DFT results

- Ta2SnO6 (C2/c), -2% uniaxial strain along [010]: HSE calculated Eg (direct) 3.093 eV, strain energy per atom 2.492 meV per atom, stress along the uniaxial loading direction (positive for tension) -3.009 GPa
- GaSc2N3 (Cmcm), Cmcm order with 22% unlike pairs: vdW-DF3-opt1 calculated Eg (direct) 1.631 eV
- Na₃Cu₃As₂Se₂S₆ (#1), on the lattice of Na3Cu3P2Se2S6: B3LYP calculated Eg (direct) 2.353 eV
- CaBNO₅ (#152): r2SCAN0 calculated Eg (direct) 6.334 eV
- BeCN2 (I-42d): r²SCAN calculated Eg (direct) 4.919 eV
- In₂Ga₄SeS₅ (#8), +3.6% shear strain between [010] and [100]: evGW@r2SCAN calculated Eg (direct) 2.489 eV
- vacancy-ordered double perovskite Rb₂SeBr₆, +2.4% uniaxial strain along [111]: HSE calculated Eg (direct) 2.911 eV, hole effective mass (harmonic mean over directions) 1.915 m0, strain energy per atom 0.763 meV per atom, stress along the uniaxial loading direction (positive for tension) 0.331 GPa
- HgCN2 (P21/c), at 4 GPa: HSE calculated Eg (direct) 3.228 eV
- Ca₂LaAsO₆ (#14): HSE calculated Eg (direct) 5.184 eV
- wolframite-type ZnWO₄, -1% biaxial strain in the (010) plane: HSE calculated Eg (direct) 4.467 eV, strain energy per atom 2.038 meV per atom, average in-plane normal stress (+ tensile, − compressive) -2.716 GPa
- Sc₄In₃N₇ (#139), at 12 GPa: LDA calculated Eg (direct) 0.428 eV
- ScBiO4 (Cmmm), +1% biaxial strain in the (010) plane: evGW0@r2SCAN calculated Eg (direct) 1.845 eV, median optical transition energy E_med 8.061 eV
- Rb₂Si₂Se₅ (#15), -1.2% biaxial strain in the (001) plane: GW (G0W0@PBEsol) calculated Eg (direct) 3.847 eV
- BiSBr (#156): HSE06+D3(BJ) calculated Eg (direct) 2.388 eV [experiment: BiSBr (Pnma): smallest direct gap 2.25 eV (nanostructure, optical absorption)]
- In₅AlP₅Sb (#156): r2SCANh calculated Eg (direct) 0.218 eV
- BeO (Fm-3m): PBE0 calculated Eg (direct) 11.53 eV [experiment: BeO (wurtzite, P63mc): band gap 10.6 eV]
- Cu₂CdIn₂Se₅ (#8), -1.6% biaxial strain in the (001) plane: PBE0 calculated Eg (direct) 1.230 eV
- CsBiCl₆ (#166): HSEsol calculated Eg (direct) 1.926 eV
- La3Ga5SnO14 (P321), -1% biaxial strain in the (0001) plane: GGA-PBEsol calculated Eg (direct) 3.535 eV [experiment: unstrained La3Ga5SnO14 (P321): band gap 4.6 eV (UV-vis absorption edge)]
- Fr₄NaAg₃S₄ (#12), at 4 GPa: HSEsol calculated Eg (direct) 2.970 eV
- Ba₃Y₄O₉ (#146), -2% biaxial strain in the (10-10) plane: HSE calculated Eg (direct) 5.000 eV [experiment: unstrained Ba3Y4O9 (R3): band gap 5.59 eV (powder, diffuse reflectance)]
- corundum-type Mg₄Ta₂O₉ (#165), P-3c1 order with 50% unlike pairs: HSE calculated Eg (direct) 5.908 eV
- RbMnSb (#129): GGA-PBEsol calculated Eg (direct) 0.677 eV
- TeO₂Cl₂ (#43): r2SCAN0 calculated Eg (direct) 4.535 eV
- BeHg4Se3S2 (Imm2), at 4 GPa: HSE calculated Eg (direct) 0.433 eV
- A-type Y2O3 (P-3m1), -1% uniaxial strain along [11-20]: r²SCAN calculated Eg (direct) 5.162 eV [experiment: unstrained Y2O3 (Ia-3): band gap 5.6 eV (approximate)]
- GaBiS (C2/m), +0.5% biaxial strain in the (100) plane: HSE06+D3 calculated Eg (direct) 0.801 eV, strain energy per atom 0.171 meV per atom, average in-plane normal stress (+ tensile, − compressive) 0.269 GPa
- C4F4S3 (P-1): HSE06+D3(BJ) (remark: doubtful: the cell isn't fully relaxed) calculated Eg (direct) 3.668 eV, hole effective mass (harmonic mean over directions) 7.666 m0
- B-Ta₂O₅, +2.25% uniaxial strain along [100]: evGW0@r2SCAN calculated Eg (direct) 4.976 eV [experiment: unstrained Ta2O5 (Amm2): band gap 4.0 eV (powder, diffuse reflectance)]
- Ba₃La₄O₉ (#146): LC-ωPBE calculated Eg (direct) 9.597 eV
- Hf2Zr2Se7Te (Pm), -1.5% uniaxial strain along [100]: HSE06+D3 calculated Eg (direct) 0.516 eV, strain energy per atom 2.037 meV per atom, stress along the uniaxial loading direction (positive for tension) -1.615 GPa
- ordered Mo₀.₅W₀.₅O₃ (#99), -2.4% uniaxial strain along [110]: GGA-PBEsol calculated Eg (direct) 0.347 eV